gamma-GaSe (space group R3m) | DFT-LDA | calculated electronic band gap: 0.81 eV [observed: band gap 2.0 eV]
CoSi2 (cobalt disilicide), (110)-oriented film, about 9 Å thick | DFT (PBEsol) | electronic DOS in a window of about ±0.2 eV centered on the Fermi energy: 0.543 states/eV per atom